ZB InAs was studied in PBEsol, where its volume equals 28 Å³/atom. Experiment gives InAs (F-43m) a volume of 27.79 Å³/atom (diffraction).
Within PBE, orthorhombic ZrP2 [Pnma] (+3% uniaxial strain along [010]) is found to have a volume of 17 Å³/atom. Experiment gives unstrained ZrP2 (Pnma) a volume of 16.69 Å³/atom (diffraction).
Within optB88-vdW, rhombohedral Sn2NCl [R-3m] is found to have a volume of 21 Å³/atom.
monoclinic ordered Sn0.5Si0.125Ge0.375 [Cm] (+3% biaxial strain in the (001) plane) was studied in PET-OMAD-S (machine-learned potential), where its volume equals 29 Å³/atom.
Within SevenNet-0 (machine-learned potential), orthorhombic AgCaO2 [Cmme] is found to have a volume of 14 Å³/atom.
Within LDA, monoclinic TiNbSiGe [Pm] is found to have a volume of 15 Å³/atom.
Hf3ZrCN3 [Pm] (+1.6% uniaxial strain along [100]) was studied in PBEsol, where its volume equals 12 Å³/atom.
Within MACE-MPA-0 (machine-learned potential), rhombohedral GaIn3Cd2O8 [R-3m] (+0.8% biaxial strain in the (0001) plane) is found to have a volume of 14 Å³/atom.
Within GFN1-xTB (tight binding), CuAu-ordered Ga0.5Al0.5As [P-4m2] (-2% biaxial strain in the (001) plane) is found to have a volume of 22 Å³/atom.
Within PBEsol, B2 RhFe (-1.5% biaxial strain in the (001) plane) is found to have a volume of 13 Å³/atom. Experiment gives unstrained RhFe (Pm-3m) a volume of 13.41 Å³/atom (diffraction).
Within SevenNet-0 (machine-learned potential), Zr3GeO8 [Pmm2] is found to have a volume of 12 Å³/atom. In the lab, Zr3GeO8 (I-42m) shows a volume of 10.91 Å³/atom (diffraction).
Within LDA, Pb3P2As4Cl4 [P3m1] (at 6 GPa) is found to have a volume of 21 Å³/atom.